{"compound": "spinel MgGa2O4", "space_group": "Fd-3m", "method": "PBE", "calculated direct gap E_g,dir [eV]": 3.142}
{"compound": "ordered Ge₀.₂₅Si₀.₇₅O₂", "space_group": "Immm", "system": "+1.5% biaxial strain in the (001) plane", "method": "mBJ", "calculated direct gap E_g,dir [eV]": 5.231}
{"compound": "Ga₃In₅Se₅S₃", "space_group": "Pm", "method": "HSE06@PBE", "calculated direct gap E_g,dir [eV]": 1.381}
{"compound": "PbTe", "space_group": "Fm-3m", "system": "at 4 GPa", "method": "PBE", "calculated direct gap E_g,dir [eV]": 0.531, "measured": "PbTe (rocksalt, Fm-3m) at ambient pressure: smallest direct gap = 0.32 eV (300 K, direct)"}
{"compound": "W4S7Se", "space_group": "P3m1", "system": "at 2 GPa", "method": "PBE", "calculated direct gap E_g,dir [eV]": 1.461}
{"compound": "rocksalt lead selenide", "space_group": "Fm3̄m", "method": "LDA", "remark": "doubtful: the gap is so narrow that the bands may be crossed or inverted", "calculated direct gap E_g,dir [eV]": 0.043, "measured": "smallest direct gap = 0.29 eV (rocksalt, 300 K, direct)"}
{"compound": "cubic rubidium cadmium fluoride", "method": "r2SCAN", "calculated direct gap E_g,dir [eV]": 5.618}
{"compound": "α-Si3N4", "space_group": "P31c", "system": "-2.25% biaxial strain in the (0001) plane", "method": "HSE06", "calculated direct gap E_g,dir [eV]": 6.584, "measured": "unstrained Si3N4 (P31c): optical gap = 5.6 eV (powder, diffuse reflectance edge)"}